Formula	Symmetry	System	Method	Remark	Result	experimental value
rhombohedral Mg₂Co₃As	R3̄m	-	r²SCAN	-	magnetization M 0.40 μB per atom	-
TiAu2	I4/mmm	-	r²SCAN+rVV10	-	magnetization M 0.17 μB per atom	-
rhombohedral NaSr₂O₆I	R3̄	-	SevenNet-l3i5+D3(BJ) (machine-learned potential)	without LO-TO splitting	highest phonon wavenumber at q = 0 (without LO–TO splitting) 696 cm⁻¹	NaSr2O6I (P21/c): highest zone-centre phonon 722 cm⁻¹ (powder, Raman)
trigonal MgCd₂Se₃	P3̄m1	in the MgCd₂S₃ lattice	GGA-PBEsol	doubtful: the gap is so narrow that the bands may be crossed or inverted	calculated E_gap 0.13 eV	-
cubic Rb₂ZrBr₆	Fm3̄m	-	GGA-PBEsol	-	formation enthalpy -1.78 eV atom⁻¹	-
rhombohedral Pb₄GeSe₂Te₃	R3m	-	GGA-PBEsol	-	mass density 8.046 g/cm³; mean nearest-neighbour distance 3.062 angstrom; unit-cell parameter a 4.373 angstrom; c-axis length 53.92 angstrom; mean distance between the germanium site and the 6 closest atoms 2.987 angstrom	-
monoclinic HgTl₂PbCl₄	C2/m	-	SevenNet-l3i5 (machine-learned potential)	doubtful: it relaxed to a cell whose proportions differ from the given one's by over 8%	average volume per atom 34.9 Å3/atom	-
cubic YGaF₆	Fm3̄m	(001)-plane biaxial strain: +2%, cell clamped out of plane	PET-MAD-S 1.6+D3(BJ) (machine-learned potential)	-	E_strained − E_unstrained 10.14 meV atom⁻¹; average in-plane normal stress (+ tensile, − compressive) 4.641 GPa	-
orthorhombic PbSn₃Te₂Se₂	Cmmm	-	GGA-PBEsol	-	calculated E_gap 0.00 eV	-
monoclinic Li₂AlIrO₄	P2/m	(100) plane strained biaxially by +2%	GGA-PBEsol	-	calculated smallest direct gap 1.716 eV	-
trigonal Mg₂HgP₂	P3m1	-	WC	doubtful: it includes the strain energy of another functional's geometry	formation enthalpy -0.38 eV atom⁻¹	-
tetragonal Nb₂WMo	P4mm	-	PET-MAD-S 1.6 (machine-learned potential)	-	compression modulus 154 GPa	-
monoclinic Mo₂SeTe₃	Pm	uniaxial strain ε = -3% along [100]	HSE06+D3(BJ)	-	calculated E_gap 0.00 eV	-
tetragonal Ni₅SbTe₂	I4/mmm	external pressure of 8 GPa	rVV10	-	lowest optical phonon frequency at Γ (imaginary shown as negative) 77.86 cm⁻¹	-
LiZrIrSn	F-43m	-	PET-OMat-S (machine-learned potential)	-	lowest optical phonon frequency at Γ (imaginary shown as negative) 145.5 cm⁻¹; average lattice thermal conductivity at 300 K 8.485 W/mK; average lattice thermal conductivity of the isotopically pure crystal at 300 K 8.830 W/mK	-
tetragonal BaLaV₂O₅	P4/mmm	-	PBEsol+DMFT	-	maximum long-time d-shell magnetic moment in the paramagnetic phase 1.976 μ_B; maximum equal-time d-shell moment 2.316 μ_B; quasiparticle mass renormalisation 4.594	-
rhombohedral La₂YAlO₆	R3̄	-	r²SCAN	-	average volume per atom 13.0 Å3/atom	-
MgY3O	Pmmm	-	HSE	without LO-TO splitting	highest phonon wavenumber at q = 0 (without LO–TO splitting) 344 cm⁻¹	-
tetragonal MgScNO	P4/mmm	-	OFR2	-	average volume per atom 10.5 Å3/atom	-
trigonal PtAl	P3m1	-	GGA-PBEsol	-	formation enthalpy -0.57 eV atom⁻¹	PtAl (P213): formation enthalpy -47.95 kcal/mol (298 K)
zinc-blende ZnS	-	+6.75% [110]/[001] shear strain	r²SCAN	-	mean nearest-neighbour distance 2.315 angstrom; shortest center-to-vertex distance in the S coordination polyhedron 2.315 angstrom; longest S–X distance (X = first-shell neighbor) 2.357 angstrom	-
trigonal Ga₅BN₆	P3m1	-	GAM	-	calculated smallest direct gap 2.294 eV	-
monoclinic Ta₂GeP	Pc	-	GGA-PBEsol	doubtful: the cell and its end members may not have kept one structure	excess enthalpy over a mechanical mixture of I41md TaGe and I41md TaP 15.31 meV atom⁻¹	-
tetragonal Cd₂HgZnS₄	P4̄m2	-	PET-OMAD-S (machine-learned potential)	without LO-TO splitting	highest phonon wavenumber at q = 0 (without LO–TO splitting) 295 cm⁻¹	-
tetragonal AuCuHgSnS₄	I4̄	-	r²SCAN+SOC	doubtful: the gap is so narrow that the bands may be crossed or inverted	calculated smallest direct gap 0.096 eV	-
tetragonal Ca₄S₃Se	P4/mmm	external pressure of 1.5 GPa	PET-MAD-S 1.6 (machine-learned potential)	-	average volume per atom 23.4 Å3/atom	-
W3Al4	I4/mmm	-	GGA-PBEsol	-	lowest optical phonon frequency at Γ (imaginary shown as negative) 91.72 cm⁻¹	-
orthorhombic ReMoS₄	Amm2	-	HSE06+D3(BJ)	-	formation enthalpy -0.75 eV atom⁻¹	-
La3Cd	Pm-3m	-	r²SCAN	-	average volume per atom 32.5 Å3/atom	-
orthorhombic Sc₃SeTe₂	Immm	-	HSE	-	average volume per atom 23.6 Å3/atom	-
cubic MgTiRhIn	F4̄3m	in the MgTiRhAl lattice	GLLB-SC	-	calculated smallest direct gap 1.730 eV	-
InGa3As2Sb2	Amm2	-	PET-OMAD-S (machine-learned potential)	-	Voigt–Reuss–Hill shear modulus 28.83 GPa; Hill-averaged Young's modulus 73.12 GPa; isotropic Poisson ratio (VRH) 0.268; Vickers hardness HV from an empirical formula 4.354 GPa; longitudinal sound velocity vl (polycrystalline) 4.060 km/s; transverse wave speed cT in a polycrystalline solid 2.286 km/s	-